When AlBNP [P3m1, No. 156] ((0001)-plane biaxial strain: -3%) is calculated with DFT-PBE, the average volume per atom is 11.0 Å³ per atom.

When Ni (Fm-3m) is measured, the volume is 10.94 Å³/atom (diffraction). We ran DFT (LDA) on nickel (antiferromagnetic order between adjacent (001) planes) and found that its average volume per atom is 10.0 Å³ per atom.

When MgSnSb$_2$ [Ima2, No. 46] is calculated with PET-OMat-S (machine-learned potential), the average volume per atom is 27.6 Å³ per atom.

We ran DFT-PBE on Ba$_2$Hf$_2$P$_3$Br$_3$ [P$\bar{6}$m2, No. 187] and found that its average volume per atom is 28.9 Å³ per atom.

We ran GFN1-xTB (tight binding) on PdNi$_3$Si$_4$ [Pm, No. 6] (under uniaxial strain of -2% in the [001] direction) (remark: doubtful: it relaxed to a cell whose proportions differ from the given one's by over 8%) and found that its average volume per atom is 14.3 Å³ per atom.

We ran PET-OMat-S (machine-learned potential) on Ta$_2$NbGe$_6$ [C222, No. 21] and found that its average volume per atom is 16.5 Å³ per atom.

When HfZrSe$_4$ [P$\bar{4}$m2, No. 115] (P = 2 GPa) is calculated with PET-OMAD-S (machine-learned potential), the average volume per atom is 22.6 Å³ per atom.

When In2AlAsSb2 [Imm2] (-1.5% biaxial strain in the (001) plane) is calculated with SevenNet-0 (machine-learned potential), the average volume per atom is 31.3 Å³ per atom.

We ran DFT-PBEsol on sodium metaantimonite [R$\bar{3}$m, No. 166] and found that its average volume per atom is 14.2 Å³ per atom.

When CoIr$_2$Si$_6$ [P$\bar{3}$m1, No. 164] (under uniaxial strain of +2% in the [1$\bar{1}$00] direction) is calculated with PET-MAD-S 1.6 (machine-learned potential), the average volume per atom is 14.4 Å³ per atom.

We ran MACE-MPA-0 (machine-learned potential) on Pb$_2$SbNbO$_6$ [Amm2, No. 38] and found that its average volume per atom is 19.8 Å³ per atom.

We ran EAM (force field) on TiTa [R-3m] and found that its average volume per atom is 17.7 Å³ per atom.

We ran PET-MAD-S 1.6+D3(BJ) (machine-learned potential) on Sr2GaSbO6 [Fm-3m] (-1% biaxial strain in the (110) plane) and found that its average volume per atom is 11.9 Å³ per atom.

In experiments on unstrained NaCuO (I4/mmm), the volume is 15.27 Å³/atom (diffraction). We ran SevenNet-l3i5 (machine-learned potential) on NaCuO [I4/mmm] (-3% biaxial strain in the (100) plane) and found that its average volume per atom is 14.9 Å³ per atom.

We ran PET-OMAD-S+D3(BJ) (machine-learned potential) on CdZn$_3$O$_4$ [Cm, No. 8] (under uniaxial strain of +1% in the [100] direction) and found that its average volume per atom is 12.6 Å³ per atom.

When InNa$_3$O$_2$ [Pmmm, No. 47] is calculated with MACE-MPA-0 (machine-learned potential), the average volume per atom is 17.8 Å³ per atom.